Task: estimate the r2SCAN, intrinsic part, bands filled at 300 K result for KZr2Te4 in R-3m, #166.
Answer: r2SCAN spin Hall conductivity with spin polarization parallel to the spin current 8 ħ/e S/cm and spin Hall conductivity (r2SCAN) -43 ħ/e S/cm

Task: estimate the r2SCAN with the coupling to phonons result for MgZr8 in I4/mmm, #139.
Answer: γ (r2SCAN, with SOC correction if any) 41.20 mJ/(mol K²)

Q: What does phonons at Γ and the response to a field (r2SCAN+rVV10) give for Ba3BiN in P63/mmc (temperature: 600, carriers: holes, doping: 19)?
A: The total (electronic + ionic) dielectric constant passed to AMSET is 32.0 and the effective energy of the polar optical phonons is 22 meV.

Task: estimate the r2SCAN with independent particles and HSE06's gap, at long wavelengths result for LiCu5I6 in P3m1, #156.
Answer: IPA birefringence Δn(0) in the static limit 0.034 and static refractive index in the independent-particle approximation 2.22

Task: estimate the r2SCAN meta-GGA result for ZrAuZn2 in Cmcm, #63.
Answer: ρ_calc 10.28 g cm⁻³, E_compound − E_competing phases 4 meV atom⁻¹, cohesive energy 3.44 eV per atom and Fermi-level density of states 0.42 per eV per atom

Q: What does r2SCAN meta-GGA give for Zr8O3N in P2/m, #10?
A: The G-modulus is 99 GPa and the tensile modulus is 248 GPa.

Q: What does r2SCAN+rVV10 give for Y3BiS6 in P21/m, #11?
A: The volume is 23.7 Å³/atom.

Task: estimate the GGA-PBEsol result for 8H hexagonal perovskite Ba2CrTaO6 (temperature: 300) (remark: without scattering by spins).
Answer: largest eigenvalue of the κl tensor at 300 K (Peierls–Boltzmann equation, DFT-PBEsol) 5.40 W/m-K, PBEsol-BTE mean phonon thermal conductivity at 300 K neglecting phonon-isotope scattering 5.27 W/m-K, phonon thermal conductivity in the a direction at 300 K from the BTE with PBEsol force constants 5.40 W/m-K, κL along b at 300 K (BTE, PBEsol) 5.40 W/m-K and c-axis lattice thermal conductivity at 300 K (BTE, PBEsol) 4.86 W/m-K

Q: What does Boltzmann equation in r2SCAN give for NbCoSn half-Heusler?
A: The coherence fraction κC/(κP + κC) at 300 K from r2SCAN BTE calculations is 0.53 %, the anisotropy factor κ_lat(max)/κ_lat(min) at T = 300 K from the BTE with the r2SCAN meta-GGA is 1.00, the 300 K lattice thermal conductivity (LTC) in the lowest-κ direction from r2SCAN Boltzmann transport calculations is 22.62 W/m-K, the r2SCAN average phonon linewidth-to-frequency ratio at 300 K is 0.6 % and the average κL (r2SCAN, 300 K) is 22.62 W/m-K.
Experiment gives NbCoSn (F-43m) a thermal conductivity of 10.8 W/(m K) (polycrystal, 95% dense, 295 K, less the electrons' part, laser flash).

Task: estimate the r2SCAN meta-GGA result for La2In3Sn3 in Pmmm, #47.
Answer: second-largest principal plasma energy ħω_p as a fraction of the largest 0.98, solar absorptance αs (flat surface) 26 %, visible light transmittance of a film 10 nm thick 23 %, plasmonic figure of merit −ε′/ε″ at 633 nm 0.80, reflectivity at 633 nm 72 % and absolute reflectance anisotropy between polarizations at 633 nm 2 points

Task: estimate the the Boltzmann equation for a metal (r2SCAN, scaled by Ziman's formula, with PBEsol's spin-orbit correction) result for TaBSe in R-3m, #166.
Answer: ρph(77 K) from Ziman's formula (r2SCAN, with any SOC correction) 6.46 uOhm cm

Task: estimate the r2SCAN meta-GGA result for ZrGe4O10 in P-1, #2.
Answer: G-modulus 129 GPa and tensile modulus 327 GPa

Task: estimate the r2SCAN meta-GGA result for the (310) surface plane of AgCdAlTe3 in C2221, #20.
Answer: VBM depth below vacuum 5.50 eV

Task: estimate the Boltzmann equation in PET-MAD, on a structure that the potential relaxed and DFT didn't result for YCuSe2 in R-3m, #166 (temperature: 300, grain: 20).
Answer: orientationally averaged lattice thermal conductivity κ_lat with grain-boundary scattering (d = 20 nm, T = 300 K, ML potential, BTE) 1.17 W/m-K

Q: What does r2SCAN+U, with HSE06's ε∞ give for FeGeSbO6 in P42nm, #102?
A: The highest Γ-point phonon frequency including LO–TO splitting is 797 cm-1 and the refractive index for light polarised along the slowest principal axis is 2.18.

Task: estimate the r2SCAN+rVV10 result for La3Ni4 in Cmcm.
Answer: formation energy per atom -0.26 eV per atom

Task: estimate the r2SCAN+U result for TbCrO4 in I41/a, #88.
Answer: G-modulus 63 GPa and tensile modulus 167 GPa

Q: What does r2SCAN meta-GGA give for AlSiP3 in Pnma, #62?
A: The TDDFT absorption depth at 30.4 nm is 279.8 nm, the TDDFT absorption depth at 58.4 nm is 38.7 nm, the 30.4 nm reflectivity calculated with time-dependent DFT is 0.26 % and the 58.4 nm reflectivity calculated with time-dependent DFT is 11.7 %.

Q: What does r2SCAN+DMFT at 600 K with no U on the anions give for Co3Cr4(PO4)6 in P-1, #2?
A: The photon energy at α = 5 × 10⁴ cm⁻¹ for an insulator in DMFT is 3.7 eV, the solar-weighted absorptance of the 200-nm-thick insulator film from dynamical mean-field theory is 3 %, the absorption coefficient at a wavelength of 633 nm from dynamical mean-field theory is 0.0 per μm, the 633 nm optical reflectivity within DMFT is 9 % and the PM-state gap in the DMFT optical-response calculation is 2.7 eV.

Q: What does DD-r2SCANH with spin-orbit coupling give for CaPbZr2O6 in P1?
A: The excess of the smallest direct bandgap over the fundamental bandgap at the DD-r2SCANH level is 0.15 eV.

Q: What does r2SCAN+rVV10 give for C3O6N8 in P21212, #18?
A: The ρ_calc is 2.01 g cm⁻³, the E_compound − E_competing phases is 919 meV atom⁻¹ and the cohesive energy is 4.46 eV per atom.

Q: What does r2SCAN meta-GGA give for stronalsite (Na2SrAl4Si4O16)?
A: The volume is 12.9 Å³/atom.
Experimentally, Na2SrAl4Si4O16 (Iba2) has a volume of 12.84 Å³/atom (diffraction).

Task: estimate the HSEsol result for CaBi2Te4 in R-3m, #166.
Answer: computed band gap 1.20 eV

Task: estimate the r2SCAN+rVV10 result for the (113) surface plane of Cu13Si2 in P-1, #2.
Answer: work function 4.96 eV

Task: estimate the r2SCAN+DMFT at 600 K with a fixed double counting result for Sc5ZrCo4 in P4/mmm, #123 (double counting: fixed, bands: r2scan, kelvin: 600).
Answer: change in resistivity ρ on lowering the assumed scattering rate from Γ to Γ/10 53 %

Q: What does r2SCAN+rVV10 give for MgTe in F-43m?
A: The volume is 33.5 Å³/atom.
As measured, MgTe (P63mc) has a volume of 33.00 Å³/atom (diffraction).

Task: estimate the r2SCAN+U result for Li4Mn3Ti5O16 in Cm, #8.
Answer: volume 10.4 Å³/atom

Q: What does r2SCAN+rVV10 with the gap of HSE06, with independent particles give for In3AlAs4 in P-43m, #215?
A: The imaginary part of the film's refractive index at 193 nm is 2.61 and the index of refraction of the film at 193 nm is 1.58.

Task: estimate the r2SCAN meta-GGA result for the (411) surface of RuRh8 in I4/mmm.
Answer: E_surf 2.58 J m⁻²

Q: What does r2SCAN, from the Fermi surface give for HfTe2 in P-3m1?
A: The ⟨ωp⟩ (r2SCAN) is 2.12 eV.

Task: estimate the HSE06 hybrid DFT result for AgHg2AlTe4 in I-42m, #121.
Answer: computed band gap 0.97 eV

Q: What does r2SCAN meta-GGA give for the (0001) surface of Cu3InTe4 in P3m1?
A: The E_surf is 0.16 J m⁻².